When rhombohedral Bi2GeI2 (R-3m, #166) is calculated with r2SCAN+rVV10, the mean atomic volume is 36.9 A^3/atom.
We ran HSE06 on cubic perovskite AgMgF3 (Pm-3m, #221) and found that its mean atomic volume is 12.3 A^3/atom.
We ran r2SCAN on tetragonal LiCu3S2 (P-4m2, #115) and found that its optical dielectric constant calculated with r2SCAN is 10.96.
We ran HSE06 on trigonal Na2PbCl6 (P-31m, #162) and found that its computed smallest direct gap is 2.33 eV.
When trigonal ZrTeI (P3m1, #156) is calculated with vdW-DF3-opt2, the calculated density is 6.30 g/cm³, the E_compound − E_competing phases is 76 meV/atom and the DOS at the Fermi level is 0.70 per eV per atom.
When A15 V3Pt is calculated with r2SCAN, the magnetic moment per atom is 0.00 μ_B/atom.
When Ba3Ce2O7 (Cmc21) is calculated with r2SCAN, of the electrons alone, at long wavelengths, the refractive index n is 2.131 and the birefringence is 0.031.
When LiZnAl3As4 (P63mc) is calculated with HSE06+D3, the magnetic moment per atom is 0.00 μ_B/atom.
We ran HSE06 on monoclinic RbHSe (P2_1/m, #11) and found that its computed smallest direct gap is 3.64 eV.
When tetragonal CaTl2In (P4/mmm, #123) is calculated with r2SCAN, the magnetic moment per atom is 0.00 μ_B/atom.
We ran r2SCAN on TiMo (Imma) and found that its formation enthalpy is -0.11 eV atom⁻¹.
When monoclinic Zn2H4C(CO3)2 (Cm, #8) is calculated with r2SCAN, the formation enthalpy is -1.05 eV atom⁻¹.
We ran r2SCAN+rVV10 on cubic Ca3SbP (Pm-3m, #221) and found that its magnetic moment per atom is 0.00 μ_B/atom.
When tetragonal TiSnO4 (I-4m2, #119) is calculated with r2SCAN+rVV10, the magnetic moment per atom is 0.00 μ_B/atom.
We ran HSE06 on NbS2ICl (P-1) and found that its computed band gap E_g is 2.20 eV.
When cubic LiAcH3 (Pm-3m, #221) is calculated with PBEsol, harmonic, the PBEsol frequency of the lowest zone-center optical mode (imaginary given as negative) is 313 cm-1, the PBEsol wavenumber of the highest mode at q = 0 with no LO-TO correction is 996 cm-1, the lowest cell-doubling zone-boundary phonon frequency from PBEsol (imaginary frequencies given as negative) is 57 cm-1, the PBEsol frequency of the most unstable phonon mode (negative, or 0 if no mode is unstable) is 0 cm-1, the upper edge of the PBEsol phonon spectrum is 1093 cm-1 and the average phonon wavenumber in GGA-PBEsol is 519 cm-1.
We ran r2SCAN on orthorhombic GaZrF7 (Cmme, #67) and found that its computed band gap E_g is 6.21 eV.
When trigonal TiTa2S6 (P-31m, #162) is calculated with r2SCAN, the net transport spin polarization along the majority-spin direction is 0.0 %, the minimum plasma frequency over all directions is 1.68 eV, the maximum plasma frequency over all directions is 4.79 eV, the resistivity–mean free path product is 16.6 10⁻¹⁶ Ω m², the ρλ figure of merit along the optimum axis is 11.8 10⁻¹⁶ Ω m² and the ρ_0λ along the worst transport axis is 91.9 10⁻¹⁶ Ω m².
We ran r2SCAN on monoclinic WO3 (P2_1/c, #14) and found that its mean atomic volume is 13.5 A^3/atom. As measured, WO3 (P4/nmm) has a volume of 13.83 Å³/atom (diffraction).
When LaMgSbO (P4/nmm) is calculated with r2SCAN with independent particles and r2SCAN's gap, the ion-clamped dielectric constant within the independent-particle approximation (IPA) is 8.85 and the variation of the optical absorption onset with polarisation is 0.20 eV.
When tetragonal NaGaO2 (I-42d, #122) is calculated with r2SCAN, averaged at 300 K, the average hole effective mass is 1.90 m_e.
We ran r2SCAN on Cu2Zr2Te5 (P-3m1) and found that its formation enthalpy is -0.72 eV atom⁻¹.
We ran r2SCAN with the coupling to phonons on cubic Zr4Ni4Pb3Bi (P-43m, #215) and found that its Sommerfeld constant γ from r2SCAN is 9.23 mJ/(mol K²).
When tetragonal TaAs (I4_1md, #109) is calculated with r2SCAN+rVV10, the mean atomic volume is 17.2 A^3/atom.
When monoclinic Sr3As8P6 (P2_1/c, #14) is calculated with r2SCAN+rVV10, the static k value is 15.7.
When cubic Sc3GeB (Pm-3m, #221) is calculated with r2SCAN, the formation enthalpy is -0.59 eV atom⁻¹.
We ran r2SCAN on rhombohedral PtCu2Be3 (R3m, #160) and found that its magnetic moment per atom is 0.00 μ_B/atom.
We ran PBEsol on tetragonal LuPtAu (I4mm, #107) and found that its magnetic moment per atom is 0.00 μ_B/atom.
We ran r2SCAN+rVV10 on delafossite CuGaO2 (R-3m, #166) and found that its computed band gap E_g is 1.32 eV. Experimentally, it has a band gap of 2.55 eV (powder, optical absorption).
When chalcopyrite ZnSiAs2 (I-42d) is calculated with a calculation of effective masses (r2SCAN on HSE06's structure, without spin-orbit coupling), the energy separation between the VBM and the opposite-spin valence band edge is 0.00 eV and the r2SCAN mean effective mass m* of the heavier carrier type is 0.36 m_e.
When orthorhombic Sc2WO6 (P2_12_12, #18) is calculated with r2SCAN, the calculated density is 5.81 g/cm³, the E_compound − E_competing phases is 6 meV/atom and the atomisation energy per atom is 6.88 eV atom⁻¹.
We ran r2SCAN on trigonal ErScWO6 (P312, #149) (remark: 4f moments left out) and found that its magnetic moment per atom is 0.00 μ_B/atom.